Computed values

We ran GGA-PBEsol on SC16 GaAs (Pa-3) (at 2 GPa) (remark: doubtful; without LO-TO splitting) and found that its ω<sub>max</sub>(Γ) is 260 cm^-1. As measured, GaAs (F-43m) at ambient pressure has a highest zone-centre phonon of 268.2 cm⁻¹ (far-infrared ellipsometry).